DFT results

Crystal & Symmetry & Case & Theory & Remark & Result & experiment \\
\hline
trigonal BaCa2NbO9SrTa & P3m1 & - & MACE-MPA-0 (machine-learned potential) & doubtful: the cell and its end members may not have kept one structure & energy of mixing ΔE_mix (reference states: Ba3SrTaNbO9 and Ca3SrTaNbO9, both in space group P3m1) -0.569 meV per atom & - \\
ScPdCuSn & F-43m & - & TM & - & volume per atom 17 Å^3/atom & - \\
Cu3Al3SeS5 & P31m & - & DFT (PBEsol) & - & ΔEf -0.7 eV/atom & - \\
AgCl6InRb2 double perovskite & Fm-3m & - & r2SCAN meta-GGA & without LO-TO splitting & top zone-centre optical mode 296 cm-1 & - \\
monoclinic La4N2Te3 & C2/c & - & r2SCAN meta-GGA & - & volume per atom 29 Å^3/atom & - \\
tetragonal Be2CuInTe4 & I-42m & - & DFT (PBEsol) & - & B0 55 GPa & - \\
W4GaGeC2 & P-6m2 & on the lattice of V4GaGeC2 & DFT (PBEsol) & - & ab-plane electron-phonon resistivity at 300 K 19.88 μΩ-cm; phonon-limited resistivity along the c axis at 300 K 61.99 μΩ-cm; λ 0.860; mean free path of electrons at 300 K 3.804 nm & - \\
tetragonal O4SnZr & I4_1/amd & - & r2SCAN meta-GGA & - & lowest ω_opt(Γ) (< 0 if imaginary) 62.55 cm-1 & - \\
trigonal BGa2P3 & P3m1 & (0001) in-plane biaxial strain of -1.5% & DFT (PBEsol) & - & elastic strain energy 5.480 meV per atom; average in-plane normal stress (+ tensile, − compressive) -3.446 GPa & - \\
CaZn2Cu4 & I4/mmm & - & DFT (PBEsol) & - & lowest ω_opt(Γ) (< 0 if imaginary) 97.76 cm-1; ab-plane electron-phonon resistivity at 300 K 10.47 μΩ-cm; phonon-limited resistivity along the c axis at 300 K 11.11 μΩ-cm; λ 0.310; mean free path of electrons at 300 K 11.60 nm & - \\
hexagonal BCCs & P-6m2 & - & PBEsol+D3(BJ) & - & C33 218.6 GPa; C44 45.15 GPa; Poisson's ratio (Voigt–Reuss–Hill average) 0.206; longitudinal sound speed in the polycrystalline material 6.239 km s⁻¹; shear sound speed (polycrystalline) 3.796 km s⁻¹; θD from elastic constants 515.1 K & - \\
orthorhombic InSiTe4TlZn & I222 & - & HISS & - & calculated VBM–CBM gap 0.7 eV & - \\
monoclinic Br6RbV & C2/m & - & DFT (PBEsol) & without LO-TO splitting & top zone-centre optical mode 224 cm-1 & - \\
tetragonal CoNiTa4 & I422 & - & r2SCAN meta-GGA & without LO-TO splitting & top zone-centre optical mode 336 cm-1 & - \\
tetragonal CsKLi4Rb2Te4 & I4mm & (001) in-plane biaxial strain of +1.5% & HLE16 & - & mean electronic dielectric constant ε∞ 3.532; directionally averaged long-wavelength refractive index 1.879; ne − no -0.077 & - \\
triclinic BrCl3CsNbO & P1 & - & r2SCAN meta-GGA & - & ΔEf -2.0 eV/atom & - \\
hexagonal AsCeNi & P6_3/mmc & - & HSE06 hybrid DFT & - & net magnetic moment μ 0.3 μB/atom & - \\
trigonal IIn3STe & P3m1 & - & rev-vdW-DF2 & - & ΔEf -0.4 eV/atom & - \\
monoclinic CdMgTe3Zn & Cm & - & mTASK & - & calculated smallest direct gap 2.965 eV & - \\
trigonal Pt2SSe5Zr & P3m1 & - & GFN1-xTB (tight binding) & doubtful: it relaxed to a cell whose proportions differ from the given one's by over 8%; without LO-TO splitting & top zone-centre optical mode 263 cm-1 & - \\
Bi2Br9Cs3 perovskite & - & (0001) in-plane biaxial strain of +3% & DFT (PBEsol) & - & volume per atom 39 Å^3/atom & unstrained Bi2Br9Cs3 (P-3m1): volume = 38.79 Å³/atom (diffraction) \\
trigonal BaGeHIn & P3m1 & - & DFT (PBEsol) & without LO-TO splitting & top zone-centre optical mode 988 cm-1 & - \\
orthorhombic BiO4Sc & Cmmm & - & DFT (PBEsol) & - & θD from elastic constants 461.7 K & - \\
rhombohedral Ir & R-3m & - & PET-OMAD-S (machine-learned potential) & - & θD from elastic constants 415.1 K & Ir (fcc, Fm-3m): Debye temperature = 425 K (0 K) \\